Simulation summary

| Formula | Symmetry | Case | lab value | Theory | Remark | Result |
|---|---|---|---|---|---|---|
| Li₂FeGaF₇ (lithium iron gallium fluoride) | Imma | - | - | r²SCAN | - | max. atomic spin moment m_s 3.690 Bohr magnetons |
| RbVS₂ (rubidium vanadium sulfide) | R3̄m | - | - | HSE | - | max. atomic spin moment m_s 1.905 Bohr magnetons |
| USiS | P4/nmm | +2.4% biaxial strain in the (001) plane, other dimensions held | - | HISS | - | max. atomic spin moment m_s 1.868 Bohr magnetons |
| C₁₀H₁₄N₄NiO₁₀ | P1̄ | at 2 GPa | - | r2SCAN+rVV10 | - | max. atomic spin moment m_s 1.670 Bohr magnetons |
| rutile VO2 | P42/mnm | spins 90° spiral | - | GGA-PBEsol | doubtful | max. atomic spin moment m_s 0.680 Bohr magnetons |
| NdOBiS₂ | P4/nmm | - | - | MVS | - | max. atomic spin moment m_s 2.886 Bohr magnetons |
| SbTiO₃ | R3m | - | - | HSE | - | max. atomic spin moment m_s 0.879 Bohr magnetons |
| C16H24Br4CuN2 | C2 | on the lattice of C16H24Cl4CuN2 | - | optB86b-vdW+U | - | max. atomic spin moment m_s 0.453 Bohr magnetons |
| PbVS3 | Cmc21 | spins alternating (001) planes | - | LC-ωPBE | - | max. atomic spin moment m_s 1.049 Bohr magnetons |
| NiGeF₄ | Pmn2₁ | - | - | HSE | - | max. atomic spin moment m_s 1.797 Bohr magnetons |
| Hg2MnPN4 | Fmm2 | - | - | r2SCAN-L | - | max. atomic spin moment m_s 3.500 Bohr magnetons |
| Sr₂ScRuO₆ (strontium scandium ruthenium oxide) | Fm3̄m | - | Sr2ScRuO6 (P21/c): ordered moment 1.97 μB (for Ru, 3 K, neutron powder diffraction) | HSE | not the ground state | max. atomic spin moment m_s 2.140 Bohr magnetons |
| RbMgCrCl₆ (rubidium magnesium chromium chloride) | P312 | on the lattice of RbMgCrBr6 | - | SCAN | - | max. atomic spin moment m_s 2.750 Bohr magnetons |
| beta-Fe₂O₃ | - | - | ordered moment 4.02 μB (for Fe, 10 K, neutron powder diffraction) | HSE | - | max. atomic spin moment m_s 4.221 Bohr magnetons |
| WFeO₄Cl | Pmmn | spins parallel | - | r2SCAN+rVV10 | - | max. atomic spin moment m_s 4.077 Bohr magnetons |
| Sr4TiCoO8 | Cmmm | at 12 GPa | - | HSE | - | max. atomic spin moment m_s 0.973 Bohr magnetons |
| Ta-Fe-Ni compound Ta₂Fe₃Ni | R3̄m | spins 120° order | - | GGA-PBEsol | - | max. atomic spin moment m_s 0.663 Bohr magnetons; ΔE vs. the FM-start solution 94.24 meV per Fe atom |
| Li₃PuO₄ (lithium plutonium oxide) | I4/mmm | - | - | HSE | - | max. atomic spin moment m_s 3.402 Bohr magnetons |
| BaCaMnO₄ (barium calcium manganese oxide) | I4mm | - | - | r2SCANh | - | max. atomic spin moment m_s 2.640 Bohr magnetons |
| CsScMnI₆ (cesium scandium manganese iodide) | P312 | - | - | B1WC | - | max. atomic spin moment m_s 4.460 Bohr magnetons |
| Rb2FeF5 | P4/mmm | -1.5% uniaxial strain along [001] | unstrained Rb2FeF5 (Pnma): ordered moment 3.5 μB (for Fe, 0 K, neutron diffraction) | GGA-PBEsol | doubtful: the result may have an error that comes from the set-up or the analysis | max. atomic spin moment m_s 3.829 Bohr magnetons |
| SrCu3Sn4O12 | Im-3 | - | - | B3PW91 | - | max. atomic spin moment m_s 0.696 Bohr magnetons |
| NpO₂F₂ | R3̄m | - | - | rVV10+SOC | - | max. atomic spin moment m_s 0.846 Bohr magnetons; magnitude of the largest atomic orbital magnetic moment 0.560 Bohr magnetons |
| SrCrO2 | P4/mmm | -1% biaxial strain in the (100) plane | - | optPBE-vdW | - | max. atomic spin moment m_s 3.030 Bohr magnetons; strain energy 2.246 meV/atom; mean biaxial stress (tension positive) -2.444 GPa |